Simulation summary

trigonal SrTlO6I (space group P312, no. 149)
functional: PBEsol+D3(BJ)
computed band gap: 1.79 eV

monoclinic magnesium germanium nitride (space group Cm, no. 8)
functional: GW (G0W0 from HSE06)
computed band gap: 3.43 eV
experiment: MgGeN2 (Pna21): band gap = 4.28 eV (film, optical transmittance)

SrLa2SnO6 (space group R3), +2% biaxial strain in the (0001) plane, other dimensions held
functional: HSE
computed band gap: 4.84 eV

triclinic C4H5N3O2 (space group P1, no. 1), uniaxial strain ∥ [010]: -2%
functional: HSE06+D3
computed band gap: 3.35 eV

CdPt5Pd2 (space group I4/mmm), +3.6% shear strain between [001] and [100]
functional: HSE
computed band gap: 0.00 eV

rhombohedral KZn4P3 (space group R-3m, no. 166)
functional: HSE12
computed band gap: 1.35 eV

rhombohedral Pb2CdSnTe4 (space group R3m, no. 160), uniaxial strain ∥ [0001]: -1.5%
functional: r²SCAN
computed band gap: 0.40 eV

α-Hg (space group R-3m)
functional: HSE03
computed band gap: 0.00 eV
experiment: band gap = 0 eV (solid, a metal, no gap)

tetragonal Ta4Ru2NiAl9 (space group P4mm, no. 99), under biaxial strain of -4.5% in the (001) plane, other dimensions fixed
functional: HSE
computed band gap: 0.00 eV

Hf3NbO8 (space group Cmmm)
functional: HISS
computed band gap: 0.00 eV

triclinic AsPTe2S4 (space group P1, no. 1)
functional: B3LYP
computed band gap: 2.02 eV

trigonal Li2TeF6 (space group P312, no. 149)
functional: HSE
computed band gap: 4.68 eV

triclinic C6H12S2 (space group P-1, no. 2), at 0.5 GPa
functional: HSE06+D3
computed band gap: 3.35 eV

scheelite-type barium tungstate (space group I4_1/a, no. 88), under +2.25% shear between [001] and [110]
functional: r²SCANh
computed band gap: 6.10 eV

tetragonal Sc3TaCo4 (space group P4/mmm, no. 123), (001) biaxial strain, ε = -2%
functional: TPSS
computed band gap: 0.00 eV

Rb4TeSSe4 (space group Cm)
functional: HSE
computed band gap: 1.79 eV